[PBEsol] Cd4SSe2Te (space group P-4m2, no. 115): bulk modulus B0 = 51 GPa
[PBEsol] K2Na2OSe (space group P4mm, no. 99), -0.8% biaxial strain in the (100) plane: average volume per atom = 22 Å3/atom
[r2SCAN] HfTa2Mo3C6 (space group P4/mmm): density of states N(E) averaged over approximately EF ± 0.4 eV = 0.438 states/eV per atom
[DD-r²SCANH] Cd3In3P3Se2S (space group Cm), at 0.5 GPa: calculated minimum direct band gap = 1.721 eV
[HSE06] In2GaAlAs3P (space group Cm, no. 8), -1% biaxial strain in the (001) plane: calculated bandgap energy = 1.3 eV
[rigid-ion Morse (force field)] h-BN-type magnesia, at 8 GPa: average volume per atom = 11 Å3/atom; vs lab value: MgO (Fm-3m) at ambient pressure: volume 9.34 Å³/atom (296 K, diffraction)
[PBEsol] Zn3Si (space group Pmm2, no. 25): formation energy from the elements = 0.2 eV per atom
[PBEsol] BaZnF4 (barium zinc fluoride) (space group Cmcm, no. 63) (remark: without LO-TO splitting): highest optical phonon frequency at Γ = 526 cm⁻¹